First-principles data

compound; space group; theory; ΔHf [eV atom⁻¹]; lab value
CrSi; P213; revPBE+D3; -0.46; formation enthalpy -60.4 kJ/mol (298 K)
Mg2Si; Fm-3m; r2SCAN+D4; -0.22; formation enthalpy -67 kJ/mol
SnMnCo₂; Fm3̄m; r2SCAN+rVV10, corrected for spin-orbit coupling; -0.16; formation enthalpy -62.5 kJ/mol (give or take 0.029, at 298 K, by direct synthesis calorimetry)
rhombohedral TiF₃; -; HSE06; -3.66; formation enthalpy -1435.5 kJ/mol (298.15 K)
CuMnO2; C2/m; PBEsol; -1.19; -
InSb₂Se₄Br; C2/m; r2SCAN0; -0.53; -
PdI₂O₆; Pbca; B3LYP; -0.21; -
Sn₃Sc₅; P6₃/mcm; r2SCAN; -0.75; -
3C-SiC; F-43m; r2SCAN; -0.29; formation enthalpy -65.3 kJ/mol (β, cubic, 298 K)
omeiite (OsAs2); Pnnm; vdW-DF3-opt2; -0.19; -
B2 AlIr; Pm3̄m; MACE-MPA-0 (a learned potential that was trained on PBE), at its own relaxed structure and not DFT's; -0.96; formation enthalpy -185 kJ/mol (give or take 0.018, by direct synthesis calorimetry)
BaN₆; P2₁/m; PBE+D3; -0.24; formation enthalpy -5.3 kcal/mol
alpha-alane (AlH₃); -; vdW-DF3-opt2; -0.08; formation enthalpy -2.75 kcal/mol (hexagonal, 298 K)
Ca₅B₃O₉F; Cm; r2SCAN+rVV10; -3.27; -
cubic TiSrO₃; -; BEEF-vdW; -3.19; formation enthalpy -1671 kJ/mol (298 K, Kubaschewski's thermochemical tables)
NaBH4; P42/nmc; B3LYP; -0.41; NaBH4 (Fm-3m): formation enthalpy -188.6 kJ/mol, or -0.3258 eV/atom (298 K)